First-principles data

When NiMg2O3 (Immm) is calculated with rigid-ion Morse (force field), the mean atomic volume is 9.4 Å^3/atom.
We ran PET-OMat-S (machine-learned potential) on MgCa4Te5 (Immm) (-1% biaxial strain in the (001) plane) and found that its strain energy is 1.535 meV per atom and its avg. in-plane stress (+ = tension) is -0.787 GPa.
When V2ZnCa3O8 (R-3m) is calculated with SOGGA, the mean atomic volume is 12.4 Å^3/atom.
When VMgI4 (R-3m) (+3.6% uniaxial strain along [11-20], other dimensions held) is calculated with SCAN+rVV10, the maximum atom-resolved spin moment is 2.691 μB.
We ran PET-OMat-S (machine-learned potential) on Al2Ga2InSb5 (R3m) and found that its bulk modulus B0 is 43 GPa.
We ran MS0 on Sr2BaO3 (Immm) and found that its mean atomic volume is 19.7 Å^3/atom.
When V2MgO6 (C2/m) is calculated with r2SCAN (remark: doubtful: this method may have relaxed the cell to another structure than the given one), the static dielectric constant is 11.2.
When CaCsP (P4/nmm) (+0.5% biaxial strain in the (001) plane) is calculated with SCAN0, the calculated minimum direct energy gap is 3.451 eV.
When Cd3Hg2Te5 (Imm2) is calculated with r2SCAN, the calculated band gap Eg is 0.40 eV.
We ran PBEsol on Ca2SrBa3F6 (C2/m) and found that its G_Hill is 17.16 GPa, its VRH-averaged elastic modulus E is 44.99 GPa, its max. Γ phonon freq. (computed cell) is 299.9 1/cm, its ΔH_mix relative to BaCaF2 (R-3m) and BaSrF2 (R-3m) is 1.966 meV per atom, its Poisson's ratio (Voigt–Reuss–Hill average) is 0.311 and its longitudinal acoustic velocity (polycrystalline average) is 4.130 km s⁻¹.
When WYO4 (Cmmm) (on the lattice of ScWO4) is calculated with LDA, the calculated band gap Eg is 0.00 eV.
We ran LDA on LiScTe2 (R-3m) (remark: without LO-TO splitting) and found that its maximum zone-center phonon frequency (no LO-TO splitting) is 269 1/cm.
When In3GaAs3Sb (Cm) is calculated with WC, the formation enthalpy is -0.20 eV per atom.
We ran OFR2 on VTa2C3 (P4/mmm) (remark: doubtful: it includes the strain energy of another functional's geometry) and found that its formation enthalpy is -0.63 eV per atom.
When HgZn2STe2 (Imm2) is calculated with evGW0@r2SCAN, the calculated minimum direct energy gap is 1.259 eV.
We ran r2SCAN+SOC on Pt6TiMg (P4/mmm) and found that its mean atomic volume is 15.0 Å^3/atom.
When BiHgKF6 (P-6) is calculated with evGW@r2SCAN, the calculated minimum direct energy gap is 6.910 eV.
We ran r2SCAN+SOC on MoWGeSi3 (Cm) (remark: doubtful: it includes the strain energy of another functional's geometry) and found that its formation enthalpy is -0.26 eV per atom.
When NiCo3GeSi3 (R3) is calculated with r2SCAN+rVV10, the electronic DOS in a window of about ±0.2 eV centered on the Fermi energy is 0.381 states/eV per atom.
When ZnCd2HgS3Se (Pm) is calculated with r2SCAN, the electron effective mass is 0.11 m_0.
We ran r2SCAN on φ-AgIn2 (I4/mcm) (-3% biaxial strain in the (110) plane) and found that its (110) out-of-plane strain is 4.303 %.
We ran PBEsol on CaCu2Si (P63/mmc) and found that its electron-phonon resistivity at 300 K is 12.0 uOhm cm.
When KCsSe (R-3m) is calculated with PBEsol, the calculated band gap Eg is 1.93 eV.
We ran r2SCAN on Ba5SSe4 (Immm) (+0.8% uniaxial strain along [010]) (remark: without LO-TO splitting) and found that its maximum zone-center phonon frequency (no LO-TO splitting) is 195 1/cm.
When KRbH2Cl4 (I422) is calculated with rSCAN, the calculated minimum direct energy gap is 6.204 eV.
We ran r2SCAN on Mo2Nb (Cmcm) (at 6 GPa) and found that its lowest zone-centre optic mode frequency (negative when imaginary) is 146.0 1/cm.
When InCuSb (P3m1) (on the lattice of AuInSb) is calculated with PBEsol, the electronic DOS in a window of about ±0.2 eV centered on the Fermi energy is 0.458 states/eV per atom, the mean Fermi speed is 9.671 10⁵ m/s, the intraband plasma frequency ωp (isotropic average) is 7.033 eV, the ωp (basal plane) is 7.001 eV, the c-axis unscreened plasma energy is 7.096 eV and the orientation-averaged ρλ product is 10.11 10⁻¹⁶ Ω m².
We ran HSEsol on BaAu3 (R-3m) and found that its electronic DOS in a window of about ±0.2 eV centered on the Fermi energy is 0.248 states/eV per atom.
When scheelite-type MoCaO4 (I41/a) is calculated with r2SCAN, the lowest zone-centre optic mode frequency (negative when imaginary) is 113.4 1/cm, the orientation-averaged phonon thermal conductivity at room temperature is 3.417 W/(m K), the lattice thermal conductivity perpendicular to the c axis at room temperature is 3.515 W/(m K), the c-axis lattice thermal conductivity at room temperature is 3.223 W/(m K) and the lattice thermal conductivity (κxx + κyy + κzz)/3 at room temperature with one isotope per element is 3.453 W/(m K). In the lab, it shows a thermal conductivity of 3.97 W/(m K) (298 K), a thermal conductivity of 3.95 W/(m K) (in the basal plane, 295 K, quoted from Flournoy and Brixner 1965) and a thermal conductivity of 3.82 W/(m K) (along c, 295 K, quoted from Flournoy and Brixner 1965).
We ran HSE06 on NiCoGeSi3 (R3m) (+0.8% uniaxial strain along [0001]) and found that its mean atomic volume is 13.1 Å^3/atom.
We ran PBEsol on Ag2HgPbTe4 (I-42m) and found that its formation enthalpy is -0.05 eV per atom.
We ran PET-OMat-S (machine-learned potential) on Al3BP3As (Pmm2) (-0.5% biaxial strain in the (001) plane) and found that its mean atomic volume is 18.8 Å^3/atom.